Ag2ZrCl6 in R-3 by r2SCAN+rVV10 → V/N 24.1 Å^3/atom
Ca3GeO5 in P-43m by rigid-ion Morse (force field) → V/N 14.8 Å^3/atom
HgGa4Sb4Te in R3m by HISS → V/N 29.4 Å^3/atom
ZrRuAuZn in Pmmm by HISS → V/N 16.1 Å^3/atom
Ga4C3 in R-3m by HSE → V/N 12.3 Å^3/atom
HgCd2Te3 in Pmn21 by r²SCAN → V/N 35.3 Å^3/atom
Mg4TaNbN6 in C2 by rVV10 → V/N 10.7 Å^3/atom
GeSi7C2 in R3m by OFR2 → V/N 16.3 Å^3/atom
Ge3Si2C in I-4m2, at 10 GPa by DFT-LDA → V/N 16.3 Å^3/atom
Pt2AgCu5 in I4/mmm by r2SCAN+SOC → V/N 13.2 Å^3/atom
indium sulfide in R-3c, -1% biaxial strain in the (11-20) plane by r²SCAN → V/N 22.1 Å^3/atom; vs lab value: unstrained In2S3 (R-3c): volume 21.83 Å³/atom (diffraction)
Sb4S5 in P21 by rVV10 → V/N 29.2 Å^3/atom